O3-LCO, +3% [0001] uniaxial strain by PBEsol => volume 8.1 Å³/atom [measured: unstrained LiCoO2 (R-3m): volume 8.04 Å³/atom (298 K, diffraction)]
AlB$_2$P$_2$As (#119) by HSE06@PBE => computed band gap 1.27 eV
LaY$_5$O$_9$ (#8), -0.8% isotropic strain within the (001) plane by PBE => energy relative to the unstrained cell 1.599 meV/atom, mean in-plane stress, positive in tension -2.097 GPa
Ag$_2$Ni$_3$SbO$_8$ (#166) by CHGNet 0.3.0 (machine-learned potential) => volume 12.2 Å³/atom
half-Heusler MgCuBi, +2.25% isotropic strain within the (110) plane by PW91 => density of states within about 0.2 eV of the Fermi level 0.205 states/eV per atom, mean Fermi velocity 7.410 10⁵ m/s
Nb$_2$S$_5$ (#10), at 7.5 GPa by PET-OMat-S (machine-learned potential) => enthalpy relative to the I4/mmm structure -532.3 meV/atom
MgGeSSe (#160) by PBEsol => elastic constant C13 42.87 GPa, elastic constant C33 103.3 GPa, elastic constant C44 44.58 GPa
2H-WSe2 (P63/mmc) by PBE => computed smallest direct gap 1.561 eV [measured: smallest direct gap 1.62 eV (300 K, piezoreflectance)]
SrPbTi2O6 (P4/mmm), +0.5% biaxial strain in the (001) plane by PBE => volume 12.5 Å³/atom
α-cristobalite silica by RPBE (remark: doubtful: it includes the strain energy of another functional's geometry) => formation energy -2.66 eV/atom [measured: formation enthalpy -908.3 kJ/mol (298 K)]
Bi2InSbTe6, sheet by PBE (remark: doubtful) => electron affinity 4.86 eV
Ca2SeTe (R-3m), -1% biaxial strain in the (10-10) plane by PET-OMAD-S (machine-learned potential) => energy relative to the unstrained cell 1.555 meV/atom, mean in-plane stress, positive in tension -0.885 GPa